First-principles data

When rhombohedral rubidium niobate (RbNbO3) [R3m, rhombohedral] is calculated with HSE06, the ε(0) is 16.6. As measured, RbNbO3 (Amm2) has a static permittivity of 76 (powder, 200 K, dielectric measurement). When monoclinic Br1 Cl2 La1 [P21/m, monoclinic] is calculated with r²SCAN+rVV10, the ε(0) is 9.0.